Crystal	Space group	System	Method	Remark	Result	experiment
Th3P4-type Nd₃Te₄	-	-	PBEsol, quasi-harmonic to first order	-	average linear thermal expansion coefficient at 300 K (PBEsol) 17.0 10⁻⁶/K; mean linear CTE (300–1000 K, PBEsol) 17.4 10⁻⁶/K; thermodynamic Gruneisen parameter γ_th from PBEsol at T = 300 K 2.22; PBEsol temperature derivative of pressure at constant volume at 300 K 3.10 MPa/K	-
Y₂GeTe₄	C2/m, No. 12	-	r2SCAN+rVV10, harmonic	-	lowest zone-centre optical mode frequency calculated with r2SCAN (negative if imaginary) 41 cm⁻¹; highest zone-centre mode frequency from r²SCAN, neglecting LO–TO splitting 186 cm⁻¹; lowest phonon frequency at cell-doubling wave vectors from r2SCAN (negative values denote imaginary modes) 16 cm⁻¹; most negative vibrational frequency with the r2SCAN meta-GGA (0 if all frequencies are real) 0 cm⁻¹; maximum phonon frequency (r2SCAN) 199 cm⁻¹; ⟨ω_ph⟩ (r2SCAN) 103 cm⁻¹	-
MgCd2S3	Cmc21	-	r2SCAN meta-GGA	-	G-modulus 18 GPa; tensile modulus 49 GPa	-
Ca₂RuIrO₆	C2/m, No. 12	-	Meep, on r2SCAN	-	wire-grid polarizer extinction ratio at 248 nm 14.1 dB; transmittance of the wire-grid polariser at a wavelength of 248 nm 62 %	-
Ba₃Lu₂In₂O₉	R32, No. 155	-	r2SCAN meta-GGA	-	cell volume per atom 16 Å^3/atom	-
GdScO3	Pnma	-	HSE06 hybrid DFT	-	ΔE_f -3.6 eV/atom	-
Ca2BiF	P21/c	-	G0W0 from r2SCAN (with r2SCAN's spin-orbit coupling added)	-	computed spin-orbit-corrected G0W0 minimum direct gap 1.56 eV; computed direct QP gap minus fundamental QP gap (G_0W_0, SOC included) 0.00 eV	-
CuHg2GaS4	I-4	-	HSE06 hybrid DFT	-	cell volume per atom 22 Å^3/atom	-
chalcopyrite CuGaSe₂	-	-	HSE06 hybrid DFT	-	computed energy band gap 1.4 eV	band gap = 1.7 eV (experimental value quoted from Samanta)
Zn₂Al₂S₅	P2₁, No. 4	-	r2SCAN meta-GGA	-	net magnetization 0.0 μB per atom	-
ZnO	P63mc	-	r2SCAN meta-GGA	-	density 5.73 g/cc; energy relative to competing phases 7 meV atom⁻¹; atomization energy per atom 3.79 eV/atom	ZnO (hexagonal, P63mc): cohesive energy = 724 kJ/mol (atomization energy at 0 K); ZnO (zincite, P63mc): density = 5.61 g/cm³
BaMn₂O₃	Immm, No. 71	-	Meep, on r2SCAN with the gap of HSE06	-	wire-grid polarizer extinction ratio at 365 nm 0.5 dB; transmittance of the wire-grid polariser at a wavelength of 365 nm 95 %	-
AgAl3As2Se2	P-4m2	-	PBEsol, with HSE06's band energies	-	weighted electron mobility μ(m*_DOS/m_e)^(3/2) 60 cm² V⁻¹ s⁻¹; weighted hole mobility μ(m*_DOS/m_e)^(3/2) 42 cm² V⁻¹ s⁻¹; in-plane hole mobility (ab plane of a tetragonal, trigonal or hexagonal crystal) 58 cm² V⁻¹ s⁻¹; electron mobility μ_n parallel to c (tetragonal, trigonal or hexagonal symmetry) 820 cm² V⁻¹ s⁻¹; ambipolar electron-hole mobility 102 cm² V⁻¹ s⁻¹	-
MgHg₂Te₃	Cc, No. 9	(3 3 -1) slab	r2SCAN meta-GGA	-	surface energy per unit area 0.2 J m⁻²	-
Pd₅ZnP	P4/mmm, No. 123	-	r2SCAN meta-GGA	-	signed spin polarisation of the current (majority +, minority −) 0.00 %; lowest Drude plasma frequency in any crystal direction 4.43 eV; maximum plasma frequency over all directions 5.20 eV; bulk resistivity times mean free path, ρ_0λ 15.5 10⁻¹⁶ Ω m²; best-axis ρλ product 12.1 10⁻¹⁶ Ω m²; resistivity times electron mean free path along the axis where the product is largest 18.0 10⁻¹⁶ Ω m²	-
Sb₅O₇I	Pnn2, No. 34	-	HSE06 hybrid DFT	-	computed energy band gap 3.6 eV	Sb5O7I (2MC, P21/c): optical gap = 3.3 eV (single crystal, 298 K, optical absorption edge)
Zn₂SiO₄ phase IV	-	-	r2SCAN meta-GGA	without LO-TO splitting	highest optical phonon frequency at Γ 980 cm⁻¹	-
brownmillerite-type Sr₂In₂O₅	-	-	GGA-PBEsol	-	lowest eigenvalue of the piezoelectric strain tensor d_3jk (field along polar axis 3) -7.5 pC/N; largest squared coupling factor of the thickness-shear mode 7.0 %; maximum e31,f 1.02 C m⁻²; highest thin-film figure of merit for energy harvesting (e31,f²/ε) 7.1 GPa	-
Mg₂CoV₂O₈	Cmce, No. 64	-	Boltzmann equation in r2SCAN+U	without scattering by spins	κ_L,max/κ_L,min at 300 K from the r²SCAN+U phonon BTE 1.17; κ_lat along the lowest-conductivity axis (T = 300 K, BTE, r²SCAN+U) 7.16 W/m-K; average κ_lat (r2SCAN+U, 300 K) 7.90 W/m-K	-
TcIr₃	P6₃/mmc, No. 194	-	r2SCAN meta-GGA	-	ΔE_f -0.2 eV/atom	-
defect chalcopyrite CdGa2Te4	I-4	-	HSEsol	without LO-TO splitting	highest optical phonon frequency at Γ 223 cm⁻¹	highest zone-centre phonon = 234 cm⁻¹ (Raman scattering)
CrAsO4	Pnma	-	r2SCAN meta-GGA	-	net magnetization 0.0 μB per atom	-
Zr₅Sn₂C₃	R-3m, No. 166	(01-12) slab	r2SCAN meta-GGA	-	surface energy per unit area 1.7 J m⁻²	-
Cd3MnTe4	I-42m	(103) surface	r2SCAN meta-GGA	-	surface energy per unit area 0.4 J m⁻²	-
TiV2C2	Immm	-	r2SCAN meta-GGA	-	net magnetization 0.0 μB per atom	-
Li₄TiS₄	I-42m, No. 121	-	r2SCAN meta-GGA	-	cell volume per atom 21 Å^3/atom	-
Ag2BeSiTe4	I-4	temperature: 300	Boltzmann equation in PET-OMAD, on a structure that the potential relaxed and DFT didn't	-	mean lattice thermal conductivity κ_L at 300 K (BTE, machine learning potential) 1.78 W/m-K; maximum directional lattice thermal conductivity κ_lat at T = 300 K (BTE with MLIP force constants) 1.85 W/m-K; LTC in the most thermally resistive direction at 300 K from the phonon Boltzmann equation with MLIP force constants 1.66 W/m-K; κ_L anisotropy (max/min) at 300 K from the phonon BTE with an ML potential 1.11; isotopically pure mean κ_L at 300 K (MLIP, BTE) 1.80 W/m-K; average fractional linewidth Γ/ω at T = 300 K from the phonon BTE with an ML potential 2.54 %	-
Ni₅Ge	Cmmm, No. 65	start: r²SCAN	G0W0 from r2SCAN	-	G0W0 electron lifetime at 2 eV 4.6 fs; electron IMFP at 2 eV (G0W0) 4.3 nm; G0W0 hole lifetime at 2 eV 2.0 fs; G0W0 hole inelastic mean free path at 2 eV 0.3 nm; electron IMFP at 5 eV (G0W0) 1.6 nm	-
Tl₂Cu₂ZrTe₄	C2/m, No. 12	(0 0 1) slab	r2SCAN+rVV10	-	surface energy per unit area 0.3 J m⁻²	-
Er₃Cu₄Ge₄	Immm, No. 71	-	r2SCAN meta-GGA	-	cell volume per atom 17 Å^3/atom	volume = 17.19 Å³/atom (diffraction)
rock-salt SnTe	Fm-3m	(210) surface	r2SCAN+rVV10	-	surface energy per unit area 0.4 J m⁻²	-
monoclinic HfO2	P21/c	temperature: 300, grain: 20, mass of: Hf, mass: 91.2	Boltzmann equation in the hybrid HSE06, with Hf's mass set to 91.2	-	average κ_L at 300 K (HSE06 BTE, one element's mass modified) 12.23 W/m-K; phonon thermal conductivity κ_ph in the best heat-conducting direction at 300 K from HSE06 Boltzmann transport, with the mass of one atomic species altered 13.07 W/m-K; lattice thermal conductivity along the least conductive direction at 300 K (BTE, HSE06, atomic mass of one element changed) 10.77 W/m-K; κ_L,max/κ_L,min at 300 K (HSE06 phonon BTE, mass of one element altered) 1.21; average κ_L without isotope scattering at 300 K (HSE06 BTE, one element's mass modified) 12.26 W/m-K; average phonon linewidth-to-frequency ratio at 300 K from the HSE06 Boltzmann transport equation with the mass of one element altered 1.45 %	-